Computed values

optB88-vdW gives rhombohedral Pt in R-3m (+1% biaxial strain in the (0001) plane) a calculated band gap of 0.00 eV. When unstrained Pt (Fm-3m) is measured, the band gap is 0 eV (a metal, no gap).
PET-OMAD-S (machine-learned potential) gives tetragonal Ba2Ag4Sn3P in P-4m2 an incompressibility of 60 GPa.
r²SCAN gives tetragonal zircon BiVO4 (+2.4% biaxial strain in the (001) plane) a reciprocal of the direction-averaged inverse hole effective mass of 0.857 m0, a ΔE vs. the undeformed cell of 8.611 meV per atom and an average in-plane normal stress (+ tensile, − compressive) of 4.034 GPa.
HSE12 gives a two-dimensional structure of ordered SnSe0.5Te0.5 (-2.4% biaxial strain in its plane) an IP of 3.88 eV.
GGA-PBEsol predicts that tetragonal MnCo5Ga2 in I4/mmm (-2% biaxial strain in the (110) plane) has a net spin moment of 1.10 μB/atom.
WC gives trigonal PtCu5Al4 in P3m1 (-2.4% biaxial strain in the (0001) plane) a DOS within ~0.2 eV of EF of 0.291 states/eV per atom.
GGA-PBEsol predicts that CuNiSnSe4 in Imma has a volume of 20.6 Å³ per atom.
GGA-PBEsol gives tetragonal Y2Co5P2 in P4/mmm a spin polarization P close to the Fermi level of -30.26 %, a Voigt–Reuss–Hill shear modulus of 86.02 GPa, a modulus of elasticity (Hill average) of 215.3 GPa, a C11 of 264.5 GPa, a C12 of 76.51 GPa and a C13 of 99.89 GPa.
r²SCAN predicts that monoclinic ordered NbMo2.5W2.5 in P2/c (+0.5% biaxial strain in the (001) plane) has a longest Mo bond length in the first coordination shell of 2.777 Å and a strain component in the direction normal to (001) of -0.344 %.
LDA predicts that trigonal SrLaZn2Si2 in P-3m1 (+0.75% biaxial strain in the (0001) plane) has a DOS within ~0.2 eV of EF of 0.433 states/eV per atom.
HSE gives CsSrCaO6Cl in R3 a calculated smallest valence-to-conduction band gap at the same k-point of 3.579 eV.
MACE-MPA-0 (machine-learned potential) predicts that tetragonal RuNi12Ga3 in P4/mmm (remark: without LO-TO splitting) has a highest phonon wavenumber at q = 0 (without LO–TO splitting) of 248 1/cm.